Simulation summary

compound; symmetry; system; experiment; method; remark; result
GeSSe7Sn3; -; atomically thin sheet, +2% biaxial strain in its plane; -; PBEsol; doubtful; E_vac − E_VBM 6.10 eV
Ga3InS4; P3m1; -; -; PBE+D3(BJ); -; min. optical phonon freq. at Γ (imag. as negative) 23.51 cm⁻¹
BaLiO6ScTe; F-43m; -; -; r2SCAN; -; min. optical phonon freq. at Γ (imag. as negative) -312.0 cm⁻¹
CdZnGe2O6; R3; -; -; RPBE+D3; -; calculated minimum direct energy gap 1.806 eV
β-MgCl2; P-3m1; -; MgCl2 (R-3m): band gap 9.2 eV; WC; -; calculated VBM–CBM gap 5.42 eV
molybdenum; -; -; -; PBEsol; -; "N(EF) 0.590 states/eV per atom; average Fermi velocity 8.104 10⁵ m/s"
NbW6; C2/m; +3% biaxial strain in the (001) plane; -; GFN1-xTB (tight binding); -; V/N 17.5 Å^3/atom
FeNi4; C2/m; +1.6% uniaxial strain along [100], other dimensions held; -; CHGNet 0.3.0 (machine-learned potential); -; "strain energy Es 1.731 meV atom⁻¹; uniaxial stress (tension positive) 3.270 GPa"
delafossite CuInO2; R-3m; -; volume 13.60 Å³/atom (diffraction); r2SCAN; -; V/N 13.7 Å^3/atom
Cd3Te4Zn; P-43m; -1.2% uniaxial strain along [110]; -; PBE; -; "strain energy Es 0.466 meV atom⁻¹; uniaxial stress (tension positive) -0.509 GPa"
GeO8SiZn4; I-4; +1.5% uniaxial strain along [001], other dimensions held; -; rigid-ion Morse (force field); -; "strain energy Es 1.593 meV atom⁻¹; uniaxial stress (tension positive) 2.885 GPa"
Co7CuTa4; C2/m; -1% biaxial strain in the (100) plane; -; PBE; -; density of states within about 0.4 eV of the Fermi energy 1.344 states/eV per atom
B8CrMn; C2/m; -; -; PBE; -; total magnetic moment per atom 0.06 μB/atom
thallium tetrafluoroaluminate; P4/mmm; +3% uniaxial strain along [001], other dimensions held; -; HSE06@PBE; -; calculated VBM–CBM gap 5.43 eV
germanium monoselenide; P63/mmc; -; GeSe (Pnma): formation enthalpy -50.3 kJ/mol (298.15 K); vdW-DF-cx; -; formation enthalpy -0.23 eV atom⁻¹
BiO3Ru; R3m; -; -; LDA; -; formation enthalpy -1.21 eV atom⁻¹
In7GaP6As2; Pm; -; -; HSE06@PBE; -; calculated minimum direct energy gap 1.300 eV
HfNbO8Ti2; Cm; +1.5% biaxial strain in the (001) plane; -; SevenNet-l3i5 (machine-learned potential); -; V/N 13.7 Å^3/atom
Ca2O6SnTi; Amm2; -; -; HSEsol; -; calculated minimum direct energy gap 5.246 eV
Mn2O14Sb3Y3; R-3m; -; -; PBE+U; -; maximum site-projected spin moment 4.640 Bohr magnetons
Ni3Pd2RuSi3; Amm2; +1.5% biaxial strain in the (001) plane; -; PBEsol; -; "d_max from Si to its first coordination shell 2.596 Å; out-of-plane strain normal to (001) -1.790 %"
BiCl2SbSe2; P21/m; -; -; PBE+D3; -; conduction-band effective mass 0.32 m0
CoGePtSi; Pm; -; -; PBE; -; density of states within about 0.2 eV of the Fermi energy 0.257 states/eV per atom
C8GeSi7; P3m1; -; -; GFN1-xTB (tight binding); -; calculated VBM–CBM gap 2.53 eV